DFT results

* BaZnOS (Cmcm): RPBE unit cell dimension a 4.025 Å, b lattice parameter 13.246 Å, lattice parameter c 6.249 Å [observed: a = 3.962, b = 12.854, c = 6.117 Å (240 K, diffraction, on the paper's own axes)]
* ThOTe (P4/nmm): vdW-DF2 (remark: it relaxed far from the starting structure) unit cell dimension a 4.131 Å, lattice parameter c 9.359 Å [observed: a = 4.12, c = 7.56 Å (PbFCl type, X-ray diffraction)]
* Heusler Pd2HfAl: HSEsol unit cell dimension a 6.343 Å [observed: a = 6.373 Å (polycrystal, powder X-ray diffraction)]
* ScAu2 (I4/mmm): vdW-DF-cx unit cell dimension a 3.512 Å, lattice parameter c 8.717 Å [observed: a = 3.508, c = 8.725 Å (MoSi2 type)]